{"formula": "ZrHf2S4Se2", "sg": "C2, no. 5", "case": "two-dimensional (2D) nanosheet, 1-layer", "xc": "HSEsol", "computed smallest direct gap [eV]": 2.350}
{"formula": "Pb3CdS2Se2", "sg": "R-3m", "case": "(10-10) surface, 3.6 Å film", "xc": "r2SCAN", "computed smallest direct gap [eV]": 0.385}
{"formula": "CdSe", "sg": "P42/mnm", "case": "(110) surface, 7.9 Å film", "expt.": "bulk CdSe (wurtzite, P63mc): band gap = 1.73 eV", "xc": "PBEsol", "computed smallest direct gap [eV]": 1.572}
{"formula": "ordered Hf0.6Ti0.4Se2", "sg": "C2/m, no. 12", "xc": "r2SCAN+D3(BJ)", "computed smallest direct gap [eV]": 0.289}
{"formula": "Ba2MgAl2As4", "sg": "C2/m", "case": "(010) surface, 4.0 Å film", "xc": "HSE06", "computed smallest direct gap [eV]": 1.952}
{"formula": "NbRb2O3F", "sg": "I4mm, no. 107", "case": "(100) face, 6.0 Å thick", "xc": "r2SCAN", "computed smallest direct gap [eV]": 1.865}
{"formula": "CdKSbCl6", "sg": "P312, no. 149", "case": "(11-20) face, 6.8 Å thick", "xc": "N12-SX", "computed smallest direct gap [eV]": 4.873}
{"formula": "KNaGe2As2", "sg": "P3m1", "case": "(11-20) surface, 7.6 Å film", "xc": "PBEsol+D3(BJ)", "computed smallest direct gap [eV]": 0.734}
{"formula": "CdCa2I6", "sg": "P-31m, no. 162", "case": "two-dimensional (2D) nanosheet, 1-layer", "xc": "TASK", "computed smallest direct gap [eV]": 4.219}
{"formula": "ZrHfS2Se2", "sg": "Pm, no. 6", "case": "two-dimensional (2D) nanosheet, 1-layer", "xc": "HSE06+D3(BJ)", "computed smallest direct gap [eV]": 1.493, "orientationally averaged effective hole mass (harmonic average) [m_0]": 0.221}
{"formula": "ordered Mg0.25Zn0.75O", "sg": "I4/mmm, no. 139", "case": "(100) face, 4.3 Å thick", "expt.": "Mg0.25Zn0.75O (alloy, P63mc): band gap = 3.83 eV (film, optical absorption)", "xc": "PBEsol", "computed smallest direct gap [eV]": 1.823}
{"formula": "Hf3S4Se2", "sg": "P31m", "case": "sheet, 4 layers", "xc": "rev-vdW-DF2", "computed smallest direct gap [eV]": 1.426}